Compound	Space group	System	Method	Result	expt.
C6H22Cl4N2Sn	P-1, triclinic	-	HSE06+D3(BJ)	computed smallest direct gap 5.724 eV	-
N2SrZr	R-3m, rhombohedral	-	HSE06 hybrid DFT	computed smallest direct gap 1.739 eV	-
Al2O5Pb2	Immm, orthorhombic	-	evGW0@r2SCAN	computed smallest direct gap 4.054 eV	-
Ba2S3Zn	Pnma, orthorhombic	(001) in-plane biaxial strain of -0.8%	r2SCAN meta-GGA	computed smallest direct gap 2.373 eV	unstrained Ba2S3Zn (Pnma): band gap 3.18 eV (powder, optical absorption spectrum)
Al3As8Ga5	R3m, rhombohedral	-0.5% uniaxial deformation along [11-20]	GGA-PBEsol	computed smallest direct gap 0.696 eV	-
Ba2AlO3Br	P4/nmm	-	HSE06 hybrid DFT	computed smallest direct gap 4.968 eV; hole mass (harmonic mean over directions) 1.534 m_e	-
Cd2MgO5Zn2	I-4m2, tetragonal	(001) in-plane biaxial strain of -0.8%	vdW-DF2	computed smallest direct gap 0.677 eV	-
Al4CaMg4N8Sr	P1, triclinic	(001) biaxial strain, ε_∥ = +2.25%, ε_⊥ = 0	HSE06 hybrid DFT	computed smallest direct gap 3.429 eV; energy relative to the unstrained cell 11.63 meV/atom; mean in-plane stress, positive in tension 6.669 GPa	-
Br4I2Rb2Ti	C2/m, monoclinic	-	HSE06 hybrid DFT	computed smallest direct gap 2.373 eV	-
BiLiO6Sc2	R3, rhombohedral	(0001) in-plane biaxial strain of -0.75%	HSE06 hybrid DFT	computed smallest direct gap 4.076 eV; hole mass (harmonic mean over directions) 1.857 m_e; energy relative to the unstrained cell 1.215 meV/atom; mean in-plane stress, positive in tension -2.201 GPa	-
SnO2	C2/m	-	MS0	computed smallest direct gap 2.099 eV	SnO2 (rutile, P42/mnm): band gap 3.7 eV
Br6Ge2Sr	C2/m, monoclinic	-	DFT-LDA	computed smallest direct gap 2.468 eV	-
As2O8PbTi	P-3, trigonal	-	TASK	computed smallest direct gap 3.539 eV	-
C16H14IN3Se2	P1, triclinic	-	PBEsol+D3(BJ)	computed smallest direct gap 2.633 eV	-
GaO8Pb4Ta	Cmmm, orthorhombic	pressure: 2 GPa	HSE06 hybrid DFT	computed smallest direct gap 2.683 eV	-
AlAuSe4Sn	I-4, tetragonal	-	MS2	computed smallest direct gap 0.864 eV	-
calcium dioxide	I4/mmm, tetragonal	pressure: 8 GPa	HSE06 hybrid DFT	computed smallest direct gap 4.838 eV	-
AlNbO4	P21212	+1% biaxial strain in the (100) plane	DSH	computed smallest direct gap 4.861 eV	-
C16H4F6P2O2	P-1	-	DFT-LDA	computed smallest direct gap 1.683 eV	-
Ba5Bi2OS	P4/mmm, tetragonal	-	HSE06 hybrid DFT	computed smallest direct gap 1.060 eV; shear modulus (Hill average) 21.60 GPa; Young's modulus (Hill average) 53.94 GPa; elastic constant C11 67.22 GPa; elastic constant C12 18.85 GPa; elastic constant C13 20.41 GPa	-
GeSeSn2Te2	P3m1, trigonal	-	DFT-LDA	computed smallest direct gap 0.418 eV	-
C18H12N2Te2	C2, monoclinic	-	HSE06+D3(BJ)	computed smallest direct gap 3.203 eV; hole mass (harmonic mean over directions) 2.420 m_e	-
C5H4N2O3Se2	P-1	-	HSE06+D3(BJ)	computed smallest direct gap 3.308 eV	-
AgBr2Cl2LiRb2	Pmm2, orthorhombic	-	vdW-DF3-opt1	computed smallest direct gap 2.919 eV	-